First-principles data

C₁₂H₄I₄Se₂S₄ in P1̄, at 2 GPa
functional: r2SCAN+rVV10
remark: doubtful: the gap is so narrow that the bands may be crossed or inverted
calculated band-gap energy: 0.04 eV

AgAuSnO₂ in C2/c
functional: SevenNet-0 (machine-learned potential)
formation energy per atom: -0.61 eV/atom

Tl₂Li₂SeTe in P4mm
functional: SevenNet-0 (machine-learned potential)
B0: 28 GPa

Tl₂PdHg₂Cl₈ in C2/m
functional: r2SCAN
calculated band-gap energy: 1.83 eV

1T-TiSe₂, +0.75% uniaxial strain along [1-100]
functional: rev-vdW-DF2
average DOS within approximately ±0.2 eV of the Fermi level: 0.335 states/eV per atom
average Fermi velocity: 3.683 10⁵ m/s
E_strained − E_unstrained: 0.290 meV per atom
uniaxial stress σ (positive in tension): 0.749 GPa

CdAuP in P6₃/mmc
functional: BLYP
formation energy per atom: 0.13 eV/atom

KIn₃P₂Te₂ in P4̄m2
functional: SevenNet-l3i5 (machine-learned potential)
remark: doubtful: the cell is unstable against strain in DFT
C44: 1.96 GPa
Poisson's ratio (Hill): 0.390

ScAgSe₂ in C2/m
functional: HSE06
formation energy per atom: -1.29 eV/atom

BaAg₂PbSSe₃ in Cm
functional: r2SCAN
589 nm reflectivity: 19.94 %
real part of the complex refractive index at 589 nm: 2.286
Im(ñ) at 589 nm: 0.789
real part of the complex refractive index at 193 nm: 1.687
Im(ñ) at 193 nm: 1.709

MnSiAl₂ in I4/mmm
functional: PBEsol
remark: without LO-TO splitting
top zone-centre optical mode: 409 cm^-1

SrAl₂TiO₆ in R32
functional: LDA
remark: doubtful
CBM effective mass: 2.35 m₀

In₅GaP₆ in P3m1, +1% biaxial strain in the (0001) plane
functional: PBEsol
calculated band-gap energy: 0.37 eV

WHfSiGe₃ in C2
functional: optB86b-vdW
average DOS within approximately ±0.2 eV of the Fermi level: 0.251 states/eV per atom

Zr₂Ti₂C₃ in C2/m, +1.5% shear strain between [001] and [010]
functional: PBEsol
average DOS within approximately ±0.2 eV of the Fermi level: 0.430 states/eV per atom
E_strained − E_unstrained: 1.396 meV per atom
shear stress component: 2.284 GPa

HfPt₂SSe₅ in P3m1
functional: rev-vdW-DF2
average DOS within approximately ±0.2 eV of the Fermi level: 0.094 states/eV per atom

WMoRu₂ in P4/mmm
functional: HSE06
calculated band-gap energy: 0.00 eV

PdS2Br6 in P-1
functional: rSCAN
remark: doubtful: it includes the strain energy of another functional's geometry
formation energy per atom: -0.29 eV/atom

C₂H₉N₁₁O₈ in C2/c, at 1.5 GPa
functional: DD-r2SCANH
calculated minimum vertical band gap: 6.251 eV

CrSBr in Pmmn
functional: LDA
maximum spin magnetic moment on a single atom: 2.663 μB
MAE (positive for easy axis): -0.050 meV per atom
MCA energy density (+ easy axis, − easy plane): -0.390 MJ/m³
μ_orb of the most magnetic element: -0.015 μB
experimental value: ordered moment = 3.09 μB (orthorhombic FeOCl-type, for Cr, 1.8 K, neutron powder diffraction)

Fe₄CoNi₁₅ in P4/mmm, -3% uniaxial strain along [110]
functional: optPBE-vdW
net magnetic moment μ: 1.10 μB/atom

LaFe₁₂ in I4/mmm
functional: HSE06
remark: doubtful: it includes the strain energy of another functional's geometry
formation energy per atom: 0.09 eV/atom

Fe₄CoGa₅ in P4/mmm
functional: PBEsol
unit-cell parameter a: 2.851 Å
lattice constant c: 14.25 Å
mass per unit volume: 9.044 g/cm³
mean nearest-neighbor separation: 2.467 Å
shortest center-to-vertex distance in the Co coordination polyhedron: 2.469 Å
largest Co–ligand distance in the first coordination shell: 2.469 Å

RuPt₆Ni in P4/mmm, on the lattice of RuIr6Ni
functional: HSE12s
calculated band-gap energy: 0.00 eV

Ca₃Au₂AgTl₃ in P6̄2m
functional: SG4
formation energy per atom: -0.47 eV/atom